Within r2SCAN, Ga₂MgSiO₆ [P1̄, #2] is found to have a net spin moment of 0.00 μ_B/atom.

Within r2SCAN+rVV10, GaZnTe₂I [C222₁, #20] is found to have an E_form of -0.51 eV/atom.

Ni₆TiGe [P4/mmm, #123] was studied in r2SCAN, where its net spin moment equals 0.00 μ_B/atom.

Zr2PON [Pnnm] was studied in r2SCAN+rVV10, where its E_form equals -2.28 eV/atom.

Ni2B [P6222] was studied in r2SCAN, where its volume equals 8.5 Å³/atom. Experimentally, Ni2B (I4/mcm) has a volume of 8.82 Å³/atom (diffraction).

Within r2SCAN, the (13-1) surface of Cu2TiO3 [C2/m] (remark: perhaps lowered by a distortion) is found to have a specific surface energy of 0.29 J/m².

Within r2SCAN+rVV10, SnZrBi₂S₆ [P2₁/m, #11] is found to have a crystallographic density D_x of 5.82 g cm⁻³, a formation energy with respect to competing phases of 48 meV atom⁻¹ and an atomization energy per atom of 4.13 eV/atom.

Within r2SCAN+rVV10, CoPt2IrTe6 [P2/m] (no spin) is found to have a crystallographic density D_x of 10.01 g cm⁻³, an atomization energy per atom of 4.27 eV/atom and a N(E_F) of 0.449 per eV per atom.

LiCaAs [P-62m] was studied in r2SCAN, where its net spin moment equals 0.00 μ_B/atom.

IrFe₂MnO₆ [Ibca, #73] was studied in r2SCAN+U, where its E_form equals -1.46 eV/atom.

Within r2SCAN, the (010) surface of Cr3GaC [Cmcm] is found to have a specific surface energy of 2.11 J/m².

InAg₂As [P6₃/mmc, #194] was studied in r2SCAN+rVV10, where its E_form equals 0.12 eV/atom.

Within r2SCAN+rVV10, ZnSbCl₇ [P1̄, #2] is found to have an E_form of -1.08 eV/atom.

A (110)-oriented surface of ZnNiSc₄ [F4̄3m, #216] (no spin) was studied in r2SCAN, where its specific surface energy equals 1.49 J/m².

orthorhombic perovskite CrCaO₃ was studied in r2SCAN+U, where its shear elastic modulus equals 109 GPa and its Young's modulus equals 277 GPa.

Within r2SCAN+U, V₅InO₁₂ [C2/c, #15] is found to have a calculated band gap E_g of 1.21 eV.

Within r2SCAN+rVV10, GeV₂O₇ [Cmmm, #65] is found to have an E_form of -2.08 eV/atom.

WO3 [P4mm] was studied in r2SCAN, where its volume equals 13.9 Å³/atom. In experiments on WO3 (P21/c), the volume is 13.24 Å³/atom (diffraction).

Nb₃Ti₂C [P1̄, #2] was studied in r2SCAN, where its volume equals 15.6 Å³/atom.

RuInSrO₅ [P2₁2₁2₁, #19] was studied in r2SCAN+rVV10, where its calculated minimum direct band gap equals 1.32 eV.

Within r2SCAN+rVV10, 2H-WTe₂ [P6₃/mmc, #194] is found to have a compression modulus of 41 GPa.

Within LAK, ZnSiP2 [P-4m2] is found to have an E_form of -0.39 eV/atom. In the lab, ZnSiP2 (I-42d) shows a formation enthalpy of -123.9 kJ/mol.

Within r2SCAN+U, Ir₂CoNiO₆ [Pmmm, #47] is found to have a crystallographic density D_x of 9.56 g cm⁻³, a formation energy with respect to competing phases of 55 meV atom⁻¹ and a N(E_F) of 0.25 per eV per atom.

Within HSE06+D3, Co₂Sr₃O₅Br₂ [C2, #5] is found to have a calculated band gap E_g of 3.07 eV.

Bi₂Sb₂TeSe₅ [Pm, #6] was studied in r2SCAN+rVV10, where its vacuum level difference across the freestanding monolayer equals 0.40 eV.

Within r2SCAN+rVV10, FeP₃N₆ [Ibam, #72] is found to have a calculated minimum direct band gap of 0.61 eV.

Within r2SCAN, PdNi [P6̄m2, #187] is found to have an E_form of 0.11 eV/atom.

Within r2SCAN+U, HfNi₃O₅ [P2₁/c, #14] is found to have an E_form of -2.08 eV/atom.

Within r2SCAN+U, V₂TiO₄ [P3̄m1, #164] is found to have a shear elastic modulus of 51 GPa and a Young's modulus of 134 GPa.

Within a learned potential, on a structure that the potential relaxed and DFT didn't, Mg₂HBO₄ [C2, #5] is found to have a MLIP-relaxed volume (no DFT relaxation) of 14.03 Å³/atom, an E_f (MLIP energy and geometry, not DFT-relaxed) of -2.614 eV/atom and a MLP-predicted formation energy with respect to competing phases for a structure relaxed by the MLP only, without DFT of 83 meV atom⁻¹.

Within r2SCAN, a (001)-oriented surface of Ni₂Fe₆N [P4/mmm, #123] is found to have a specific surface energy of 1.69 J/m².

Within r2SCAN+rVV10, the (2-1-16) surface of Li2HfTeO6 [R3] is found to have a specific surface energy of 1.73 J/m².